Crystal & Symmetry & Case & Method & Remark & Result & experimental value \\
\hline
CuSn2O3 & P4mm & on the lattice of CdSn2O3 & r2SCAN+D3(BJ) & - & N(E) within ~0.4 eV of E$_F$ 0.273 states/eV per atom & - \\
cubic Cs$_2$LiInCl$_6$ & Fm$\bar{3}$m, no. 225 & - & TPSS & - & cell volume per atom 28.5 A^3/atom & Cs2LiInCl6 (R-3m): volume 28.02 Å³/atom (diffraction) \\
monoclinic ordered YTa$_{0.75}$Nb$_{0.25}$O$_4$ & C2, no. 5 & - & HSE06 & - & calculated bandgap 5.29 eV & - \\
orthorhombic Co$_5$Ni$_3$Pt$_2$ & Amm2, no. 38 & - & PBEsol & - & formation enthalpy -0.01 eV atom⁻¹ & - \\
rhombohedral Zn$_7$S$_2$Te$_5$ & R3m, no. 160 & - & HSE06 & doubtful: it includes the strain energy of another functional's geometry & formation enthalpy -0.65 eV atom⁻¹ & - \\
Li4RhAg3 & R-3m & - & LAK & doubtful: it includes the strain energy of another functional's geometry & formation enthalpy -0.07 eV atom⁻¹ & - \\
monoclinic ordered PtS$_{1.25}$Te$_{0.75}$ & Pm, no. 6 & - & HSE06+D3(BJ) & doubtful: it includes the strain energy of another functional's geometry & formation enthalpy -0.45 eV atom⁻¹ & - \\
monoclinic Y$_2$Co$_2$CAl$_2$ & C2/m, no. 12 & - & PET-OMat-S (machine-learned potential) & - & Hill shear modulus 48.66 GPa; Hill-averaged Young's modulus 124.9 GPa; ν$_H$ 0.283; polycrystalline longitudinal elastic wave velocity v$_l$ 5.605 km/s; transverse elastic wave velocity in the polycrystal 3.083 km/s; Debye characteristic temperature from elastic data 399.8 K & - \\
Sn4Cd2STe5 & P3m1 & on the lattice of Sn4Ge2STe5 & r²SCAN & - & N(E) within ~0.4 eV of E$_F$ 0.145 states/eV per atom & - \\
trigonal BaSbAsO$_6$ & P312, no. 149 & - & GW (G0W0@r2SCAN) & - & calculated smallest direct gap 5.798 eV & - \\
orthorhombic Ga$_2$AlN$_2$P & Imm2, no. 44 & - & LDA & - & cell volume per atom 13.6 A^3/atom & - \\
monoclinic YAgSe$_2$ & C2/m, no. 12 & - & r²SCAN & doubtful & m$_e$* 0.83 m₀ & - \\
triclinic C$_4$H$_4$GaI$_3$N$_2$ & P$\bar{1}$, no. 2 & - & r2SCAN+D3(BJ) & - & cell volume per atom 19.5 A^3/atom & volume 19.56 Å³/atom (123 K, diffraction) \\
tetragonal CaAg$_2$SnSe$_4$ & I$\bar{4}$2m, no. 121 & - & LDA & - & calculated bandgap 0.42 eV & - \\
Cr2AlInSe6 & Cm & spins ferromagnetic & r2SCAN+rVV10 & - & largest local spin magnetic moment μ$_{spin}$ 3.174 Bohr magnetons & - \\
monoclinic Sc$_2$GeO$_5$ & C2/c, no. 15 & ε_[010] = +2%, uniaxial & AM05 & - & calculated smallest direct gap 4.281 eV & - \\